## hexagonal ZrYB4 (11-20) surface (P6/mmm, no. 191), 4.8 Å thick
DFT-HSE06 results
theoretical Eg: 0.00 eV

## Zr3O2Se3Te (Cm)
HSE06+D3(BJ) results
theoretical Eg: 0.00 eV

## orthorhombic Na2RbSbO4 (I222, no. 23)
DD-RSH-CAM results
theoretical Eg: 6.72 eV

## rhombohedral Hg4MgTe5 (R3m, no. 160)
HISS results
theoretical Eg: 0.55 eV

## GaZnSc2, film with its surfaces parallel to the (110) planes, thickness t ≈ 9 Å
WC results
theoretical Eg: 0.00 eV

## tetragonal CoFe4Zr5 (110) surface (P4/mmm, no. 123), 8.8 Å thick
DFT-HSE06 results
theoretical Eg: 0.00 eV

## monoclinic Ga4Ba3Si2 (110) surface (C2/m, no. 12), 16.2 Å thick
DFT-PBEsol results
theoretical Eg: 0.00 eV

## InGaAs2 (P-4m2), (100) surface, 14.5 Å film
DFT-HSE06 results
theoretical Eg: 1.18 eV
experiment: Ga0.5In0.5As (alloy): band gap = 0.8 eV (polycrystal, 100 K, direct, n = 5e16 to 2.5e18 cm-3, photoconductivity)

## orthorhombic AgGaS2 (silver thiogallate) (Pmn21, no. 31), (100) slab, 3.9 Å thick
DFT-PBEsol results
theoretical Eg: 1.78 eV
experiment: bulk AgGaS2 (I-42d): band gap = 2.62 eV (298 K)

## hexagonal Sn2CdMgK4 (11-20) surface (P-6m2, no. 187), 13.0 Å thick
DFT-HSE06 results
theoretical Eg: 0.21 eV

## trigonal RbGeVCl6 (P312, no. 149)
DFT-PBEsol results
theoretical Eg: 0.21 eV

## monoclinic In2BiSbTe6 (Pm, no. 6), 2D slab, thickness 1 layer
r²SCAN+D4 results
theoretical Eg: 0.48 eV

## V5Mo2 (C2/m)
DFT-r2SCAN results
theoretical Eg: 0.00 eV

## monoclinic Cd8ZnBeS4Te6 (Pm, no. 6)
DFT-HSE06 results
theoretical Eg: 0.98 eV

## LiLa2TaO6 (R-3), (11-20) surface, 8.5 Å film
DFT-HSE06 results
remark: doubtful: the cells may differ in a second way, such as a distortion that only some of them made, so their differences needn't come from the stated change
theoretical Eg: 5.15 eV

## orthorhombic SiGeO4 (C2221, no. 20)
HSEsol results
theoretical Eg: 6.42 eV

## orthorhombic Cs2SeS2 (Cmc21, no. 36)
DFT (LDA) results
theoretical Eg: 0.99 eV

## orthorhombic PdPtLa2Mg4 (010) surface (Amm2, no. 38), 6.4 Å thick
HISS results
theoretical Eg: 0.00 eV

## InPd, film with its surfaces parallel to the (001) planes, thickness t ≈ 10 Å
DFT-HSE06 results
theoretical Eg: 0.00 eV

## PdSnS4 (P2/m), sheet, 1 layer
HSE12s results
theoretical Eg: 1.72 eV

## Cd2PbGeP4 (I-4)
DFT-HSE06 results
theoretical Eg: 0.89 eV

## cubic Rh3Nb (Pm-3m, no. 221)
HSE12+SOC results
theoretical Eg: 0.00 eV

## AlB2-type chromium diboride (10-11) surface (P6/mmm, no. 191), 3.9 Å thick
TM results
theoretical Eg: 0.00 eV
experiment: bulk CrB2 (P6/mmm): band gap = 0 eV (a metal, no gap)

## ZnMoN2 (P63mc), (11-20) surface, 7.2 Å film
r²SCAN+SOC results
remark: doubtful: the gap is so narrow that the bands may be crossed or inverted
theoretical Eg: 0.14 eV